DFT results

Q: What does hybrid DFT (HSE06) give for Bi2CrFeO6 (R3)?
A: The average volume per atom is 12.2 Å³ per atom.

Q: What does DFT (r2SCAN) give for B2BaIrRe (I-4m2)?
A: The average volume per atom is 18.5 Å³ per atom.

Task: estimate the vdW-DF3-opt2 result for As2Pb2Sn (R-3m).
Answer: average volume per atom 27.9 Å³ per atom

Q: What does r²SCAN+rVV10 give for Li4Ir3F (P63/mmc)?
A: The average volume per atom is 11.8 Å³ per atom.

Task: estimate the DFT (r2SCAN) result for CoNi (Pmma).
Answer: average volume per atom 10.6 Å³ per atom

Q: What does DFT (r2SCAN) give for Hf2GeN4 (Fd-3m)?
A: The average volume per atom is 12.2 Å³ per atom.

Q: What does r²SCAN+U give for Cs5NiO4 (P21/c)?
A: The average volume per atom is 26.0 Å³ per atom.

Q: What does hybrid DFT (HSE06) give for Cu2ZnTiS4 (I-4)?
A: The average volume per atom is 19.2 Å³ per atom.

Task: estimate the r²SCANh result for monoclinic Ba2BiO6Ta.
Answer: average volume per atom 15.7 Å³ per atom

Q: What does r²SCAN+rVV10 give for PbSn3Te4 (Pm-3m)?
A: The average volume per atom is 32.4 Å³ per atom.

Task: estimate the DFT (r2SCAN) result for AlN3V2 (R-3m).
Answer: average volume per atom 8.3 Å³ per atom

Task: estimate the r²SCAN+rVV10 result for Bi2GaO5 (Cmc21).
Answer: average volume per atom 13.9 Å³ per atom

Task: estimate the r²SCAN+rVV10 result for Al2CuNaTe4 (P21/m).
Answer: average volume per atom 30.0 Å³ per atom

Experimentally, AsIn (F-43m) has a volume of 27.79 Å³/atom (diffraction).
Q: What does HSEsol give for zinc blende AsIn (F-43m)?
A: The average volume per atom is 27.7 Å³ per atom.

Task: estimate the DFT (r2SCAN) result for Cs2H3Rb (P-3m1).
Answer: average volume per atom 26.2 Å³ per atom

Q: What does hybrid DFT (HSE06) give for As2Cu (Pca21)?
A: The average volume per atom is 19.9 Å³ per atom.

In the lab, BNbO4 (I41/amd) shows a volume of 8.81 Å³/atom (diffraction).
Task: estimate the DFT (r2SCAN) result for BNbO4 (I41/a).
Answer: average volume per atom 8.2 Å³ per atom

Q: What does DFT (r2SCAN) give for Mn2NaTe3 (P-3m1)?
A: The average volume per atom is 26.4 Å³ per atom.

Q: What does DFT (r2SCAN) give for Cu2YZn (P63/mmc)?
A: The average volume per atom is 17.0 Å³ per atom.

Q: What does HSE06+D3 give for BiSbOSe2 (C2/m)?
A: The average volume per atom is 22.9 Å³ per atom.

Task: estimate the optB88-vdW result for PtS8Sn3 (P-3m1).
Answer: average volume per atom 22.2 Å³ per atom

Q: What does hybrid DFT (HSE06) give for S2SiZn2 (Imm2)?
A: The average volume per atom is 20.1 Å³ per atom.

Q: What does DFT (r2SCAN) give for Al2WCl2 (I4/mmm)?
A: The average volume per atom is 19.9 Å³ per atom.

Task: estimate the DFT (r2SCAN) result for GeNi3Si5 (P3m1).
Answer: average volume per atom 13.4 Å³ per atom

Q: What does DFT (PBEsol) give for Hf2HgOs5Ti4 (P4/mmm)?
A: The average volume per atom is 15.8 Å³ per atom.

Q: What does DFT (r2SCAN) give for B6Mg4O12Te (I-43m)?
A: The average volume per atom is 10.3 Å³ per atom.

Task: estimate the DFT (r2SCAN) result for Cs2HgSe4Si (Fddd).
Answer: average volume per atom 36.4 Å³ per atom

Task: estimate the r²SCANh result for O8Sn3Zn2 (C2/m).
Answer: average volume per atom 12.2 Å³ per atom

Task: estimate the hybrid DFT (HSE06) result for CCsN3 (P-1).
Answer: average volume per atom 22.9 Å³ per atom

Q: What does DFT (r2SCAN) give for Gd3NO3 (P-31m)?
A: The average volume per atom is 15.8 Å³ per atom.

Q: What does r²SCAN+rVV10 give for Sn2SbTe2 (R3m)?
A: The average volume per atom is 31.9 Å³ per atom.

Task: estimate the r²SCAN+rVV10 result for Be3PdTe4 (P-4m2).
Answer: average volume per atom 23.4 Å³ per atom